Within EAM (force field), γ′-Ni3Al (Pm-3m) is found to have a VRH shear modulus G of 43.51 GPa, an isotropic Young's modulus in the Voigt–Reuss–Hill (VRH) scheme of 115.8 GPa, a single-crystal elastic constant C11 of 146.2 GPa, a single-crystal elastic constant C12 of 98.27 GPa, a single-crystal elastic constant C44 of 64.84 GPa and a Voigt-Reuss-Hill Poisson ratio ν_VRH of 0.331. Experimentally, Ni3Al (Pm-3m) has a shear modulus of 77.3 GPa (L1_2), a Young's modulus of 200 GPa (L1_2, 298 K), a C11 of 224 GPa (single crystal), a C12 of 149 GPa (L1_2, extrapolated to 0 K), a C44 of 125 GPa (quoted from Yoo) and a Poisson's ratio of 0.305 (cubic L12, ceramic, 300 K).
As2In4PSb (Cm) was studied in PET-MAD-S 1.6+D3(BJ) (machine-learned potential), where its VRH shear modulus G equals 24.35 GPa, its isotropic Young's modulus in the Voigt–Reuss–Hill (VRH) scheme equals 63.78 GPa, its Voigt-Reuss-Hill Poisson ratio ν_VRH equals 0.309, its empirical-model Hv equals 3.678 GPa, its isotropic aggregate VP equals 4.008 km s⁻¹ and its polycrystalline shear wave velocity equals 2.105 km s⁻¹.
Al2As3Ga2Sb (Cm) was studied in GFN1-xTB (tight binding), where its VRH shear modulus G equals 24.24 GPa, its isotropic Young's modulus in the Voigt–Reuss–Hill (VRH) scheme equals 64.12 GPa, its Voigt-Reuss-Hill Poisson ratio ν_VRH equals 0.323, its empirical-model Hv equals 3.660 GPa, its isotropic aggregate VP equals 4.441 km s⁻¹ and its polycrystalline shear wave velocity equals 2.272 km s⁻¹.
Within PET-OMat-S (machine-learned potential), Al2CoTi (R3m) is found to have a VRH shear modulus G of 18.09 GPa, an isotropic Young's modulus in the Voigt–Reuss–Hill (VRH) scheme of 51.31 GPa, a single-crystal elastic constant C11 of 115.5 GPa, a single-crystal elastic constant C12 of 93.69 GPa, a single-crystal elastic constant C13 of 81.96 GPa and a single-crystal elastic constant C33 of 222.3 GPa.